1. Zn10Si9As12P4Te4 (space group I-4): r2SCANh calculated bandgap energy 1.6 eV
2. Hf3Sn5S12 (space group P-1): r2SCAN+rVV10 enthalpy of formation -1.0 eV/atom
3. Ag2NiMnO4 (space group P2/m): r2SCAN+U atomic volume 12 A^3/atom
4. Al4SnSb2Te (space group I-4), temperature: 300: r2SCAN+rVV10 κL along the highest-κ direction at 300 K (r2SCAN, BTE) 27.07 W/m-K, mean κ_lat at 300 K with no phonon–isotope scattering (r2SCAN phonon BTE) 27.41 W/m-K, τ_4ph⁻¹/τ_tot⁻¹ for heat-carrying modes (r2SCAN-BTE, T = 300 K) 13.9 %, MFP below which phonons contribute 50% of κ_lat at 300 K (r²SCAN, BTE) 257.7 nm, lattice thermal conductivity κa at 300 K from r2SCAN BTE calculations 27.07 W/m-K, b-axis lattice thermal conductivity at 300 K from the Boltzmann transport equation with r2SCAN 27.07 W/m-K
5. MgAuSb (space group I-4c2): r²SCAN total magnetic moment per atom 0.0 μ_B/atom
6. In2Sn2Te3 (space group R-3m): r2SCAN+rVV10 bulk modulus 30 GPa
7. ScZrSb2 (space group P4/mmm), spin-orbit: if heavy: Ziman's formula (on r2SCAN's electron-phonon coupling, with PBEsol's spin-orbit correction) phonon-limited TCR at 300 K (r2SCAN, including any SOC correction) 0.353 % per K
8. Cs2Hf3O6(O2) (space group P2_1/m), (100) face: r²SCAN VBM depth below vacuum 3.1 eV
9. Be5Si2N6 (space group C2): HSE calculated bandgap energy 4.2 eV
10. Cu2HfTe3 (space group C2/m): r2SCAN+rVV10 density 7.93 g/cc, energy relative to competing phases 108 meV/atom, atomization energy per atom 4.18 eV/atom
11. Th3P4 (trithorium tetraphosphide) (space group I-43d): r2SCAN+rVV10 atomic volume 23 A^3/atom [experimental value: volume 22.72 Å³/atom (diffraction)]
12. Ti2CN (space group R-3m), spin-orbit: if heavy: phonons alone in r2SCAN, at 300 K phonon contribution to the electrical resistivity at 300 K 12.98 uOhm cm, r2SCAN electron mean free path at 300 K, including any spin-orbit correction 7.0 nm